Q: What does r2SCAN+U give for Mn3Ta6O11 in P-3m1?
A: The calculated density is 9.67 g/cm3 and the energy above the lowest-energy combination of other phases is 28 meV per atom.

Q: What does DFT (r2SCAN) give for LiLuO2 in P3m1?
A: The modulus of rigidity (G) is 47 GPa and the Young's modulus of elasticity is 123 GPa.

Q: What does Boltzmann equation in r2SCAN+U give for BiNiO4 in I4_1md?
A: The fraction of the lattice thermal conductivity from wave-like tunneling at 300 K in r2SCAN with a Hubbard U correction is 4 % and the mean phonon Γ/ω (r2SCAN+U, 300 K) is 1.6 %.

Q: What does PBEsol, with the gap widened to HSE06's give for Zn2VN3 in Cmc2_1?
A: The electronic part of the relative permittivity after widening the bandgap to that of HSE06 is 7.4 and the static relative permittivity ε_r with the bandgap opened to match HSE06 is 16.2.

In the lab, YVO4 (I41/amd) shows a thermal conductivity of 8.9 W/(m K) (in the basal plane, 295 K, quasi-one-dimensional flash method) and a thermal conductivity of 12.1 W/(m K) (along c, 295 K, quasi-one-dimensional flash method).
Q: What does Boltzmann equation in PET-MAD, on a structure that the potential relaxed and DFT didn't give for YVO4 in I41/amd (temperature: 300)?
A: The MLIP-BTE fraction of phonon thermal conductivity arising from intermode tunneling at 300 K is 4.51 %, the four-phonon scattering rate normalized to the total rate for heat-carrying phonons at 300 K (BTE with MLP force constants) is 9.0 %, the thermal-conductivity-weighted median phonon mean free path at 300 K from the BTE with a machine-learning interatomic potential is 22.3 nm, the a-axis lattice thermal conductivity at 300 K (BTE, machine-learned potential) is 7.32 W m⁻¹ K⁻¹, the lattice thermal conductivity along the b axis at 300 K from the Boltzmann transport equation with a machine-learning potential is 7.32 W m⁻¹ K⁻¹ and the MLIP-based BTE lattice thermal conductivity along c at 300 K is 12.95 W m⁻¹ K⁻¹.

Task: estimate the r2SCAN+rVV10 result for Cu2In2Te3S in C2.
Answer: volume per atom 27.4 Å3/atom

Task: estimate the DFT (r2SCAN) result for PdGaO2 in P6_3/mmc.
Answer: bulk modulus B 190 GPa

Task: estimate the DFT (r2SCAN) result for the ZrNiGe half-Heusler (3 1 1) surface (spin-paired calculation) (remark: may be polar).
Answer: E_surf 2.33 J/m2

Task: estimate the DFT (r2SCAN) result for Mo8O15N in P1 (remark: the magnetic order is undecided).
Answer: net magnetic moment μ 0.03 Bohr magnetons per atom

Task: estimate the hybrid DFT (HSE06) result for LiCuAl7O14H5 in R3m.
Answer: calculated lowest direct bandgap 4.18 eV

Task: estimate the DFT (r2SCAN) result for MgTi2WN4 in P63/mmc.
Answer: modulus of rigidity (G) 160 GPa and Young's modulus of elasticity 395 GPa

Q: What does hybrid DFT (HSE06) give for AlAsO4 in Cmmm (temperature: 300)?
A: The HSE06 BTE lattice thermal conductivity κ_L in the best-conducting direction at 300 K is 70.18 W m⁻¹ K⁻¹, the HSE06-BTE average κ_lat at 300 K with no isotope scattering is 50.34 W m⁻¹ K⁻¹, the relative contribution of four-phonon processes to the scattering of heat-carrying modes at 300 K, from the Boltzmann transport equation with HSE06 is 4.0 %, the thermal-conductivity-weighted median phonon mean free path at 300 K from HSE06 BTE calculations is 76.0 nm, the aa component of the lattice thermal conductivity tensor at 300 K (phonon Boltzmann equation, DFT-HSE06) is 54.32 W m⁻¹ K⁻¹ and the phononic thermal conductivity κ_ph parallel to the crystallographic b axis at 300 K from the BTE at the HSE06 level is 26.22 W m⁻¹ K⁻¹.

Q: What does DFT (r2SCAN) give for LiIn2Bi in P4/mmm?
A: The volume per atom is 25.1 Å3/atom.

Task: estimate the DFT (r2SCAN) result for Ba(IO3)2·H2O in C2/c.
Answer: clamped-ion permittivity ε_∞ computed with the r2SCAN functional 3.31

Q: What does rev-vdW-DF2 give for Nb2Te3 in P6_3/mmc?
A: The calculated density is 7.66 g/cm3, the energy above the lowest-energy combination of other phases is 102 meV per atom and the electronic DOS g(E_F) is 0.47 per eV per atom.

Q: What does DFT (r2SCAN) give for BAsO3 in Fdd2?
A: The volume per atom is 13.2 Å3/atom.

Q: What does r2SCAN+U give for Na2V3O7 in P-3 (remark: the magnetic order is undecided)?
A: The largest local moment is 0.73 μB and the saturation magnetisation μ_0M_s is 0.22 T.

Task: estimate the DFT (r2SCAN) result for K2Au2Zn in I4/mmm.
Answer: net magnetic moment μ 0.00 Bohr magnetons per atom

Q: What does strained cells' levels (r2SCAN, without spin-orbit coupling) give for sulvanite-type copper vanadium telluride (temperature: 600, bands: hse06, carriers: electrons, doping: 19)?
A: The deformation potential Ξ of the conduction band is 1.3 eV.

Q: What does Boltzmann equation in PET-MAD, on a structure that the potential relaxed and DFT didn't give for NaOs4Sb9Te3 in R3 (temperature: 300)?
A: The MLIP-BTE fraction of phonon thermal conductivity arising from intermode tunneling at 300 K is 3.73 %, the four-phonon scattering rate normalized to the total rate for heat-carrying phonons at 300 K (BTE with MLP force constants) is 8.9 %, the thermal-conductivity-weighted median phonon mean free path at 300 K from the BTE with a machine-learning interatomic potential is 78.9 nm, the a-axis lattice thermal conductivity at 300 K (BTE, machine-learned potential) is 4.58 W m⁻¹ K⁻¹, the lattice thermal conductivity along the b axis at 300 K from the Boltzmann transport equation with a machine-learning potential is 4.58 W m⁻¹ K⁻¹ and the MLIP-based BTE lattice thermal conductivity along c at 300 K is 5.08 W m⁻¹ K⁻¹.

Task: estimate the DFT (r2SCAN) result for PbMnTaO5 in Pbam.
Answer: calculated density 8.15 g/cm3, energy above the lowest-energy combination of other phases 73 meV per atom and cohesive energy 5.84 eV per atom

Q: What does r2SCAN+rVV10 give for Mg2HfN2 in P-3m1?
A: The calculated density is 6.35 g/cm3, the energy above the lowest-energy combination of other phases is 69 meV per atom, the cohesive energy is 5.31 eV per atom and the electronic DOS g(E_F) is 0.16 per eV per atom.

Task: estimate the r2SCAN+rVV10 result for the (110) surface of CsRbCdSnTe4 in I222 (remark: may be polar).
Answer: E_surf 0.66 J/m2

Task: estimate the DFT (r2SCAN) result for the YBi5Ti3MoO18 (-1 1 2) surface in P1.
Answer: E_surf 0.84 J/m2